compound & space group & case & functional & result & measured \\
\hline
Yb-Zn-In compound YbZnIn & #194 & - & r²SCAN & bulk modulus 54 GPa & - \\
Li-Be-Al compound LiBeAl₂ & #63 & - & r²SCAN & energy of formation -0.03 eV/atom & - \\
SnTcO4 & I41md & - & r²SCAN & calculated band gap 0.92 eV & - \\
potassium palladium bromide (KPd₃Br₇) & #146 & gap: HSE06, wavelength: 589, thickness: 500 & r2SCAN+rVV10 & calculated Kane energy of the transition across the least direct gap 0.22 eV & - \\
Cu₂SiTe₃ & #44 & - & r²SCAN & energy of formation -0.11 eV/atom & - \\
thallium silver vanadium chloride (Tl₂AgVCl₆) & #12 & - & r2SCAN+U & energy of formation -1.21 eV/atom & - \\
Pd₃TeSe₅ & #4 & - & r2SCAN+rVV10 & calculated band gap 0.38 eV & - \\
SrAuSi3 & I4mm & - & r²SCAN & volume 19.4 Å³/atom & - \\
LaMnCoSi2 & P4/nmm & - & r²SCAN & density 5.92 g/cm³; cohesive energy 4.89 eV/atom; states at Fermi level 0.525 per eV per atom & - \\
L12 ZrRh₃ & - & - & r²SCAN & energy of formation -0.74 eV/atom & - \\
Ti-Ni-Cu compound TiNi₂Cu & #59 & - & r²SCAN & volume 11.8 Å³/atom & - \\
Cs2FeO4 & P21/m & - & GGA-PBE & largest atomic moment 1.18 μB; magnetisation 0.00 T; lead of parallel spins over the best other order -1 meV per magnetic atom & - \\
Cs2SnI2Cl2 & I4/mmm & - & HSE & calculated least direct gap 2.14 eV & optical gap 2.62 eV (powder, diffuse reflectance) \\
TaFe2 & P63/mmc & - & r2SCAN with spin-orbit coupling, self-consistent & self-consistent anisotropy constant K in r2SCAN 0.56 MJ/m³; self-consistent anisotropy energy per magnetic atom in r2SCAN 0.071 meV & - \\
Li3B2Cl9 & P-1 & - & r2SCAN+rVV10 & volume 21.5 Å³/atom & - \\
FeCo2Ir & Fm-3m & - & r²SCAN & largest atomic moment 3.13 μB; magnetisation 1.90 T; size of the spin polarisation at Fermi level 67 %; lead of parallel spins over the best other order 262 meV per magnetic atom & - \\
gadolinium thorium oxide (Gd₄Th₃O₁₂) & #2 & - & r²SCAN & volume 15.5 Å³/atom & - \\
zirconium iron phosphide (Zr₂FeP₂) & #11 & - & r2SCAN+rVV10 & energy of formation -1.12 eV/atom & - \\
PdPb5Bi4 & I-4 & - & r²SCAN & density 10.55 g/cm³; energy above competing phases 56 meV/atom; cohesive energy 2.75 eV/atom; states at Fermi level 0.51 per eV per atom & - \\
tungsten iron silicide (WFeSi) & #63 & without spin polarization & r²SCAN & energy of formation -0.15 eV/atom & - \\
Ba₅O₃I₄ & #44 & - & r2SCAN+rVV10 & energy of formation -2.51 eV/atom & - \\
UO₃ (uranium(VI) oxide) & #10 & - & r²SCAN & energy of formation -3.20 eV/atom & UO3 (α): formation enthalpy -291.8 kcal/mol (298 K, solution calorimetry) \\
Cs₂Cu₃Si₃P₆ & #155 & - & r²SCAN & volume 20.3 Å³/atom & - \\
marcasite-type manganese diantimonide & #58 & - & r2SCAN+rVV10 & largest atomic moment 3.49 μB; magnetisation 0.00 T; size of the spin polarisation at Fermi level 0.0 %; lead of parallel spins over the best other order -18 meV per magnetic atom & ordered moment 2.7 μB (for Mn, 4 K, powder neutron diffraction) \\